Simulation summary

compound	space group	functional	remark	result	experimental value
RbKPuBr6	P-31c	HSE06 hybrid DFT	-	calculated minimum direct energy gap 2.20 eV	-
wurtz-stannite SnMnAg₂S₄	-	HSE06 hybrid DFT	-	calculated minimum direct energy gap 1.71 eV; calculated E_gap with SO coupling 1.71 eV	SnMnAg2S4 (monoclinic): band gap = 2.0 eV
CsK3Zn2Sn2	Pm	HSE06 hybrid DFT	-	calculated minimum direct energy gap 0.83 eV; calculated E_gap with SO coupling 0.68 eV; calculated Eg^dir (with SOC) 0.84 eV	-
CuInSeS	Cc	HSE06 hybrid DFT	-	calculated minimum direct energy gap 1.01 eV; calculated E_gap with SO coupling 0.97 eV; calculated Eg^dir (with SOC) 0.97 eV	CuInSeS (alloy, I-42d): band gap = 1.2 eV
LiI	Fm3̄m	r2SCAN+rVV10	-	calculated minimum direct energy gap 5.19 eV; calculated E_gap with SO coupling 4.62 eV	optical gap = 5.94 eV (lowest exciton peak), band gap = 6.1 eV (NaCl structure)
Mg₁₁Cu₂O₁₃	C2/m	HSE06 hybrid DFT	-	calculated minimum direct energy gap 3.66 eV	-
C5H4O4	Cmcm	HSE06 hybrid DFT	-	calculated minimum direct energy gap 6.20 eV; calculated E_gap with SO coupling 6.20 eV	-
Ba2ZnMoO6	Fm-3m	HSE06 hybrid DFT	-	calculated minimum direct energy gap 3.68 eV; calculated E_gap with SO coupling 3.60 eV	-
Sr5Al2Sb6	Pbam	r2SCAN+rVV10	-	calculated minimum direct energy gap 0.33 eV; calculated E_gap with SO coupling 0.28 eV	-
C₁₄H₁₀Cu₂N₆O	Pc	r2SCAN+rVV10	-	calculated minimum direct energy gap 1.10 eV	-
monoclinic YBO₃	-	HSE06 hybrid DFT	-	calculated minimum direct energy gap 7.20 eV; calculated E_gap with SO coupling 7.19 eV	-
Sr2LaTa3O11	Immm	GW (G0W0@r2SCAN)	-	calculated minimum direct energy gap 5.21 eV; QP weight at the VBM 0.76; quasiparticle weight at the conduction band minimum 0.81; calculated E_gap with SO coupling 5.09 eV; calculated Eg^dir (with SOC) 5.09 eV	-
UPm₂Ca₃As₆	C2/m	HSE06 hybrid DFT	4f levels left out	calculated minimum direct energy gap 1.13 eV; calculated E_gap with SO coupling 1.02 eV; calculated Eg^dir (with SOC) 1.03 eV	-
SnBi₃K₃S₈	R3̄m	HSE06 hybrid DFT	-	calculated minimum direct energy gap 2.54 eV; calculated E_gap with SO coupling 1.73 eV; calculated Eg^dir (with SOC) 2.27 eV	-
PaTlCl₆	R3̄	HSE06 hybrid DFT	-	calculated minimum direct energy gap 3.64 eV; calculated E_gap with SO coupling 3.45 eV; calculated Eg^dir (with SOC) 3.45 eV	-
MoNaKO₂F₄	P4/nmm	HSE06 hybrid DFT	-	calculated minimum direct energy gap 3.35 eV; calculated E_gap with SO coupling 3.35 eV	-
Cu₂Ge₃O₈	C2/m	GW (G0W0@r2SCAN)	-	calculated minimum direct energy gap 2.97 eV; QP weight at the VBM 0.69; quasiparticle weight at the conduction band minimum 0.65	-
C₁₄H₁₀O₄	P2/c	HSE06 hybrid DFT	-	calculated minimum direct energy gap 3.70 eV; calculated E_gap with SO coupling 3.25 eV	-
SrCa2MgF8	P2/m	HSE06 hybrid DFT	-	calculated minimum direct energy gap 8.86 eV; calculated E_gap with SO coupling 8.86 eV	-
SrLa5F17	P1	HSE06 hybrid DFT	-	calculated minimum direct energy gap 8.88 eV; calculated E_gap with SO coupling 8.80 eV	-
CoCuF₆	P1̄	HSE06 hybrid DFT	-	calculated minimum direct energy gap 3.40 eV	-
KTl2GaF6	Fm-3m	HSE06 hybrid DFT	-	calculated minimum direct energy gap 5.89 eV; calculated E_gap with SO coupling 5.67 eV; calculated Eg^dir (with SOC) 5.67 eV	-
ZrLu₂O₅	Cmcm	HSE06 hybrid DFT	-	calculated minimum direct energy gap 5.97 eV; calculated E_gap with SO coupling 5.78 eV; calculated Eg^dir (with SOC) 5.94 eV	-
PdCoSr₂O₆	P1̄	HSE06 hybrid DFT	-	calculated minimum direct energy gap 1.33 eV	-